Calculated properties

## wurtzite MgTe
PET-OMAD-S (machine-learned potential) results
mean lattice thermal conductivity at 300 K: 8.576 W/(m K)
lattice thermal conductivity across the c axis at 300 K: 8.267 W/(m K)
lattice thermal conductivity along the c axis at 300 K: 9.195 W/(m K)
mean lattice thermal conductivity at 300 K with a single isotope of each element: 8.845 W/(m K)

## NbTe [P6̄m2]
OFR2 results
density of states within about 0.2 eV of the Fermi level: 0.689 states/eV per atom
mean Fermi velocity: 4.359 10⁵ m/s

## LaPtSi₂ [R3̄m]
r2SCAN results
volume: 19.8 Å³ per atom

## Ti₃Ni₂Au₃ [P6̄2m]
r2SCAN+rVV10 results
density of states within about 0.2 eV of the Fermi level: 0.656 states/eV per atom

## Zr6BSi2 [P-62m]
r2SCAN+rVV10 results
formation energy: -0.69 eV per atom

## Sr₂MnO₄ [I4/mmm], -1.2% biaxial strain parallel to (100)
r2SCAN results
remark: not the ground state
volume: 12.6 Å³ per atom
experimental value: unstrained Sr2MnO4 (I4/mmm): volume 12.80 Å³/atom (diffraction)

## RbAuS [Cmcm]
PBEsol results
static dielectric constant: 9.3

## HfZrV10 [C2/m], +0.8% biaxial strain in the (001) plane
HSE06 results
volume: 14.8 Å³ per atom

## K2NiF4-type Ca2SiO4 [I4/mmm]
HSE06 results
calculated band gap: 6.15 eV

## Te₂Se [R3m], pressure: 1.5 GPa
r2SCAN+D4 results
volume: 29.6 Å³ per atom

## PdInSn [Ima2]
PBEsol results
formation energy: -0.44 eV per atom

## SnHfNb₂S₈ [P2/m]
BEEF-vdW results
remark: doubtful: it includes the strain energy of another functional's geometry
formation energy: -0.98 eV per atom